compound  case  theory  remark  highest Γ-point phonon frequency [cm⁻¹]  experimental value
zinc-blende ZnTe  uniaxial strain ∥ [110]: -4.5%  GGA-PBEsol  without LO-TO splitting  190  unstrained ZnTe (F-43m): highest zone-centre phonon 176.8 cm⁻¹ (inelastic neutron scattering at room temperature)